DFT results

r2SCAN predicts that a neutral Nb vacancy in Ti2NbN3 (P-1) (24-atom cell, from the pure elements) (remark: doubtful: it includes the strain energy of another functional's geometry) has a defect formation energy of 0.87 eV.
PBE predicts that phosphorus substituting for oxygen (PO) (site 3 of 8) in Ta₂ScLaO₈ (#1) (1 in every 16 substituted) has a net spin moment of the cell of 1 μB and a largest spin moment on one atom of 0.696 μB.
SevenNet-l3i5+D3(BJ) (machine-learned potential) predicts that ScY₃O₆ (#146) has an energy of formation of -3.59 eV per atom.
r2SCAN gives Co₃Mn₃AsSbP (#174) a net moment of 1.36 μB per atom.
When W (Im-3m) is measured, the volume is 15.85 Å³/atom (diffraction). PBEsol gives body-centered cubic tungsten a volume of 15.7 Å³ per atom.
PBE predicts that a Sn₄Pt(001) slab (#68) (film thickness 9.6 Å) has a density of states within about 0.2 eV of the Fermi level of 0.638 states/eV per atom.
PBE gives a neutral selenium monovacancy (VSe) (next to 1 Ti and 2 Zr) in a sheet of TiZrSe₂Te₂ (36-site supercell) (remark: doubtful) a work function of 4.91 eV.
TPSS gives awaruite (Ni₃Fe) a calculated band gap of 0.00 eV.
PBEsol gives the (010) surface of Ga4As3Sb (Cm) (4.1 Å film) an ionization potential of 5.40 eV.
PET-OMat-S (machine-learned potential) gives a neutral copper monovacancy (VCu) (site 1 of 2) in Ga₃InCu₄O₈ (#10) (32-atom supercell, referenced to the pure elements) a defect formation energy of 0.88 eV.
r2SCAN gives the (001) surface of CoNiGeSi (P21/m) (11.7 Å film) a surface energy of 1.79 J/m².
Experimentally, MgTa2O6 (P42/mnm) has a = 4.719, c = 9.2 Å (tri-rutile, powder, diffraction). PBEsol predicts that trirutile magnesium tantalate has a lattice constant a of 4.728 Å, a lattice constant c of 9.181 Å, a density of 7.802 g/cm³, a mean distance to the nearest neighbour of 1.991 Å and a shortest distance between two atoms of 1.975 Å.
PBE gives an yttrium orthoaluminate(112̄0) slab (#167) (film thickness 8.0 Å) an electron affinity of 2.50 eV.
PBE+D3(BJ) predicts that a 2D sheet of ordered GaTe₀.₅Se₀.₅ (#160) (2 monolayers) has a mean distance to the nearest neighbour of 2.518 Å, a height between the outermost atoms of 13.06 Å and a mean spacing of the layers of 8.149 Å.
PBE predicts that phosphorus substituting for sulfur (PS) in ordered TiSe₀.₅S₀.₅ (#25) ((010) biaxial strain ε = +1.2% (a {11-20} plane of the underlying hexagonal structure), substituted fraction 1/8) has a density of states within about 0.4 eV of the Fermi level of 0.374 states/eV per atom.
rev-vdW-DF2 gives a PtZrSi(110) slab (#216) (film thickness 6.4 Å) a work function of 4.14 eV.
PBE gives a 2D sheet of B₂PN a lattice constant a of 2.897 Å, a mean distance to the nearest neighbour of 1.564 Å, a height between the outermost atoms of 0.000 Å, a mean distance from N to its 3 nearest neighbours of 1.523 Å and a mean distance from P to its 3 nearest neighbours of 1.812 Å.
When GaAl3O6 (alloy, R-3c) is measured, the band gap is 7.88 eV (film, XPS energy-loss onset). AM05 predicts that Sn substituting for Ga in GaAl3O6 (R3) (1 in 4) has a calculated widest gap near the Fermi level of 3.599 eV and a calculated gap between filled and empty levels of 0.000 eV.
PBE+D3 gives a 2D sheet of arsenic tritelluride (#12) (1 layer thick) an ionization potential of 4.70 eV.
LDA predicts that indium substituting for magnesium (InMg) in orthorhombic magnesium germanium nitride (#33) (1 in every 8 substituted) has a lattice constant a of 5.503 Å, a lattice constant b of 6.605 Å, a lattice constant c of 5.198 Å, a mean distance from the doped site to its 4 nearest neighbours of 2.179 Å and a change in volume per atom of 2.650 %.
PBE+D3(BJ) gives a 2D sheet of ordered MoS₀.₅Se₁.₅ (#10) (2 monolayers) a cleavage energy of 0.58 J/m².
LDA gives neutral copper at an interstitial site (Cuᵢ) in MnLiF₃ (#182) (30-site supercell) (remark: not the ground state) a net spin moment of the cell of 29.07 μB and a largest spin moment on one atom of 4.454 μB.
LDA predicts that a neutral silicon monovacancy (VSi) in ordered Ge₁.₅Si₁.₅N₄ (#159) (28-site supercell) (remark: doubtful: the moment doesn't fit the electron count, so bands are partly filled on this k-mesh) has a net spin moment of the cell of 1.639 μB and a largest spin moment on one atom of 0.581 μB.
HSE06@PBE predicts that a 2D sheet of CdBrI (#156) (2 monolayers) (remark: doubtful) has an ionization potential of 7.07 eV.
PBE0+D3(BJ) predicts that an ordered Hg₀.₅Zn₀.₅O(112̄0) slab (#156) (film thickness 6.8 Å) has an ionization potential of 7.44 eV.
PBEsol predicts that a NbVO₄(100) slab (#44) (film thickness 8.0 Å) has a largest spin moment on one atom of 1.735 μB.
PBE predicts that the (11-20) surface of Al2PSb (R3m) (10.3 Å film) has a calculated band gap of 0.38 eV.
PBEsol gives LaRu3Si2 (P6/mmm) a density of states within about 0.4 eV of the Fermi level of 0.841 states/eV per atom.
PBE predicts that a neutral aluminum monovacancy (VAl) in Al₂NP (#166) (28-atom supercell, referenced to the pure elements) (remark: doubtful: it includes the strain energy of another functional's geometry) has a defect formation energy of -1.27 eV.
rVV10 gives Sc₂Ge₂Se₅ (#164) an elastic constant C44 of 15.01 GPa.
PBEsol gives a neutral germanium monovacancy (VGe) (site 2 of 2) in ZrHfGe₂O₈ (#82) (24-atom supercell, referenced to the pure elements) a defect formation energy of 11.30 eV.
PBE gives an AlGaNiPd(110) slab (#99) (film thickness 4.2 Å) a work function of 4.62 eV.